First-principles data

When Ba3Bi2TeO9 (space group P-3c1) is calculated with BLYP, the lattice parameter along the a axis is 6.334 Å and the c-axis lattice parameter is 15.255 Å. When it is measured, a = 6.183, c = 14.864 Å (diffraction).
When EuLiPSe4 (space group #40) is calculated with revPBE+D3, the enthalpy of formation is -0.9 eV/atom.
We ran RPBE on VCl3 (space group #148) (remark: it relaxed far from the starting structure) and found that its lattice parameter along the a axis is 6.360 Å and its c-axis lattice parameter is 21.555 Å. In the lab, it shows a = 6.01 Å (FeCl3 type, X-ray powder diffraction).
When YNaTe4O10 (space group #133) (geometry: r2SCAN) is calculated with LC-ωPBE, the calculated minimum vertical gap between the valence and conduction bands is 9.68 eV.
When ordoñezite (ZnSb2O6) is calculated with RPBE, the enthalpy of formation is -1.2 eV/atom.
When chalcopyrite MnGeAs2 is calculated with r2SCAN+rVV10 (remark: in its own antiferromagnetic order), the net magnetization is 0.0 μB/atom.
When CsB3O5 (space group #19) is calculated with DFT (LDA), the enthalpy of formation is -2.7 eV/atom.
We ran DFT-PBEsol on In5RhCe (space group #123) and found that its G_iso is 46.5 GPa, its Young's modulus of a randomly oriented polycrystal is 117 GPa, its isotropic Poisson ratio ν is 0.261, its elastic tensor component C11 is 149 GPa, its elastic tensor component C12 is 39.8 GPa and its elastic tensor component C13 is 55.5 GPa. Experimentally, In5RhCe (P4/mmm) has a C11 of 146.7 GPa (tetragonal HoCoGa5 type, single crystal, 300 K, resonant ultrasound spectroscopy), a C12 of 45.8 GPa (tetragonal HoCoGa5 type, single crystal, 300 K, resonant ultrasound spectroscopy) and a C13 of 54 GPa (tetragonal HoCoGa5 type, single crystal, 300 K, resonant ultrasound spectroscopy).
When gadolinium orthoferrite (FeGdO3) is calculated with r2SCANh (remark: without LO-TO splitting), the maximum zone-center phonon frequency (no LO-TO splitting) is 662 cm^-1. As measured, FeGdO3 (Pnma) has a highest zone-centre phonon of 640.5 cm⁻¹ (powder, 80 K, Raman).
We ran revPBE+D3 on double perovskite Ba2MgWO6 (space group Fm-3m) (remark: without LO-TO splitting) and found that its maximum zone-center phonon frequency (no LO-TO splitting) is 796 cm^-1. When it is measured, the highest zone-centre phonon is 817 cm⁻¹ (ordered perovskite, nu1 mode of WO6 octahedron, Raman).
When sellaite (MgF2) is calculated with DFT-PBE, the enthalpy of formation is -3.5 eV/atom. In the lab, it shows a formation enthalpy of -263.5 kcal/mol (single crystal, 298 K).
When Nb4GaS8 (space group #216) is calculated with LAK, the spin contribution to the Nb magnetic moment is 0.72 μ_B.
We ran G0W0 from r2SCAN+U on trirutile-type Ta2NiO6 (geometry: r2SCAN+U) and found that its calculated band gap is 4.4 eV.
When LiH3Se2O6 (space group #7) is calculated with r2SCAN+D4, the lattice parameter along the a axis is 5.409 Å, the lattice parameter b is 7.849 Å, the c-axis lattice parameter is 7.078 Å and the unit cell parameter beta is 122.60 °.
When rock-salt SrSe (space group Fm-3m) is calculated with hybrid DFT (HSE06), the elastic tensor component C33 is 98.7 GPa, the elastic tensor component C44 is 22.7 GPa and the elastic tensor component C66 is 22.7 GPa.
When neighborite (MgNaF3) is calculated with PBE+D3, the G_iso is 43.1 GPa, the Young's modulus of a randomly oriented polycrystal is 108 GPa, the isotropic Poisson ratio ν is 0.251, the elastic tensor component C11 is 136 GPa, the elastic tensor component C12 is 41.9 GPa and the elastic tensor component C13 is 50.0 GPa. In experiments on MgNaF3 (Pnma), the shear modulus is 46.7 GPa (orthorhombic perovskite, single crystal, 298 K, isotropic average).
When pyrochlore Ti2Y2O7 is calculated with r2SCAN+D3 (remark: the highest of several), the zone-center LO phonon frequency is 739 cm^-1.
When BaNiF4 (space group Cmc21) is calculated with r2SCANh, the enthalpy of formation is -3.4 eV/atom.
When filled skutterudite Fe4CeP12 is calculated with DFT-PBEsol, the average volume per atom is 13 Å³ per atom.
We ran PET-OMATPES (a learned potential that was trained on r2SCAN), at its own relaxed structure and not DFT's on chlorargyrite (AgCl) and found that its average volume per atom is 21 Å³ per atom. As measured, AgCl (Fm-3m) has a volume of 21.33 Å³/atom (diffraction).
We ran B3LYP on alpha-MoSi2 and found that its lattice parameter along the a axis is 3.238 Å and its c-axis lattice parameter is 7.870 Å. As measured, it has a = 3.2, c = 7.8 Å (tetragonal).
We ran DFT (r2SCAN) on LaCsP4O12 (space group #4) and found that its lattice parameter along the a axis is 7.273 Å, its lattice parameter b is 9.354 Å, its c-axis lattice parameter is 8.898 Å and its unit cell parameter beta is 99.42 °.
When Fe14Y2B (space group #136) is calculated with BLYP, the net magnetization is 1.8 μB/atom. Measurements on it find a saturation moment per atom of 1.85 μB (tetragonal, 4.2 K).
When Na2ZnGe2S6 (space group Cc) is calculated with vdW-DF2, the enthalpy of formation is -0.8 eV/atom.
We ran r2SCAN+rVV10 on cotunnite-type SnCl2 (space group Pnma) and found that its enthalpy of formation is -1.2 eV/atom. Experiment gives it a formation enthalpy of -325 kJ/mol (298 K).
We ran BEEF-vdW on Nd3Te4 (space group #220) and found that its average volume per atom is 32 Å³ per atom. Experimentally, it has a volume of 29.95 Å³/atom (diffraction).
When B1 PbS is calculated with PET-OMat, Reuss's bound at 300 K, on a structure that the potential relaxed and DFT didn't, the bulk modulus K is 45 GPa. When it is measured, the bulk modulus is 62 GPa (298 K, adiabatic).
When tarapacaite (CrK2O4) is calculated with DFT-PBEsol (remark: of the electrons alone, at long wavelengths), the RI is 1.68 and the birefringence magnitude is 0.0198. When it is measured, the refractive index is 1.74 (orthorhombic, at 589 nm, 298 K, anisotropic crystal).
When YbP (space group Fm-3m) is calculated with rVV10, the bulk modulus K is 69 GPa. Measurements on YbP (Fm-3m) find a bulk modulus of 104 GPa (295 K, synchrotron powder X-ray diffraction under pressure).
When CuAs2O4 (space group P42/mbc) is calculated with HSEsol, the G_iso is 16.2 GPa, the Young's modulus of a randomly oriented polycrystal is 42.1 GPa, the isotropic Poisson ratio ν is 0.294, the elastic tensor component C11 is 31.8 GPa, the elastic tensor component C12 is 26.7 GPa and the elastic tensor component C13 is 16.6 GPa.
We ran PBE+D3 on scheelite-type SrMoO4 (space group I41/a) and found that its average volume per atom is 15 Å³ per atom. When it is measured, the volume is 14.59 Å³/atom (diffraction).
We ran vdW-DF3-opt2 on cubic TaC and found that its G_iso is 225 GPa, its Young's modulus of a randomly oriented polycrystal is 552 GPa, its isotropic Poisson ratio ν is 0.227, its elastic tensor component C11 is 759 GPa, its elastic tensor component C12 is 125 GPa and its elastic tensor component C13 is 125 GPa. Experiment gives TaC (Fm-3m) a shear modulus of 221 GPa, a Young's modulus of 560 GPa, a Poisson's ratio of 0.24 (experiment of Brown et al. 1966), a C11 of 550 GPa (B1, single crystal, neutron data) and a C12 of 150 GPa (B1, single crystal, neutron data).